Crystal	Space group	System	Functional	Remark	Result	observed
InSbO4	C2/m	-	PBEsol	-	lowest optical-branch frequency at the BZ center (negative for an imaginary mode) 75.26 cm-1	-
wurtzite manganous oxide	P6_3mc	-	r²SCAN	not the ground state; without LO-TO splitting	top zone-centre optical mode 442 cm-1	MnO (antiferromagnetic, rhombohedrally distorted rocksalt, Fm-3m): highest zone-centre phonon 292 cm⁻¹ (single crystal, 5 K, far-infrared reflectivity)
PbCaSr2Te4	P2/m	-	GW (G₀W₀@r2SCAN)	-	calculated energy gap 3.03 eV	-
Ga2Hg2Sr	I4/mmm	-	PBEsol	-	lowest optical-branch frequency at the BZ center (negative for an imaginary mode) 26.99 cm-1	-
Sc2CuLiS4	I-42m	-	PBEsol	-	calculated Eg^dir 1.742 eV	-
c-trizirconium tetranitride	I-43d	(001) in-plane biaxial strain of +1%	r²SCAN	without LO-TO splitting	top zone-centre optical mode 673 cm-1	-
PbMg2S3	P-3m1	-	r²SCAN	-	lowest optical-branch frequency at the BZ center (negative for an imaginary mode) 68.32 cm-1; average κL at 300 K 2.220 W/(m·K); basal-plane (⊥ c) lattice thermal conductivity at T = 300 K 2.328 W/(m·K); lattice contribution to the c-axis thermal conductivity at 300 K 2.005 W/(m·K); orientation-averaged phonon thermal conductivity at 300 K for isotopically pure material 2.233 W/(m·K)	-
lithium hexafluorostannate	P-31m	-	optB86b-vdW	-	formation enthalpy -2.89 eV/atom	-